Computed values

According to HSE06 hybrid DFT, cubic Be3HgS4 in P-43m, #215 (remark: without LO-TO splitting) has a highest zone-center phonon frequency of 562 cm⁻¹.
According to HSE06 hybrid DFT, RbLiH2Br2Cl2 in C2 (C2 order with 22% unlike pairs) has a density of 2.524 g/cm³, a mean distance to the nearest neighbour of 1.925 Å, a lattice constant a of 10.64 Å, a lattice constant b of 8.293 Å, a lattice constant c of 10.50 Å and a β of the conventional cell of 112.5 °.
According to HSE06 hybrid DFT, BaSr3O3 in Imm2 (+1% biaxial strain in the (001) plane, other dimensions held) has a calculated band gap of 0.6 eV.
According to r2SCAN+D3(BJ), Hf2ZrSnS8 in P1 (at 0.5 GPa) has a volume of 22 Å³ per atom.
According to r2SCAN meta-GGA, trigonal InAl3NAs3 in P3m1, #156 has a density of 4.323 g/cm³, a mean distance to the nearest neighbour of 2.332 Å, a lattice constant a of 3.863 Å, a lattice constant c of 12.92 Å and a mean distance from the N site to its 4 nearest neighbours of 2.247 Å.
According to PET-OMat-S (machine-learned potential), monoclinic Zn3SbI3 in Pm, #6 (remark: without LO-TO splitting) has a highest zone-center phonon frequency of 231 cm⁻¹.
At the TM level, Cu3Au-type Ni3In (spins alternating (111) planes) shows a net magnetic moment of 0.0 μB per atom.
According to r2SCAN meta-GGA, hexagonal CsMnBr3 in P6_3/mmc, #194 (-1% biaxial strain in the (0001) plane) (remark: not the ground state) has a volume of 33 Å³ per atom. As measured, unstrained CsMnBr3 (P63/mmc) has a volume of 32.76 Å³/atom (diffraction).
According to PBEsol+D3(BJ), triclinic C10H8N2O2S in P-1, #2 (remark: doubtful) has a hole mass (harmonic mean over directions) of 3.793 m_e.
At the PBEsol+SOC level, tetragonal Ta2MnNi in P4/mmm, #123 (on the lattice of Ta2MnRu) shows a density of states within about 0.2 eV of the Fermi level of 1.009 states/eV per atom.
According to r2SCAN+rVV10, RuPtAl2 in P4/mmm (P4/mmm order with 67% unlike pairs) has a density of states within about 0.4 eV of the Fermi level of 0.169 states/eV per atom.
According to vdW-DF, Sc3Ru4Sb in R-3m has a density of states within about 0.2 eV of the Fermi level of 0.632 states/eV per atom.